Calculated properties

In₃Ga₂P₃As₂ (R3m) by DFT-PBEsol (remark: doubtful: the gap is so narrow that the bands may be crossed or inverted) => computed direct band gap 0.063 eV
Bi₂InGaO₆ (P6̄m2) by PBE0@PBE => computed direct band gap 3.828 eV
layered lithium niobite by PBE0@PBE => computed direct band gap 3.097 eV
ferroelectric orthorhombic zirconium dioxide, uniaxial strain ∥ [001]: +2.4% by DFT-PBEsol => computed direct band gap 3.823 eV [experiment: unstrained ZrO2 (monoclinic, P21/c): smallest direct gap 5.3 eV (electron energy loss spectroscopy)]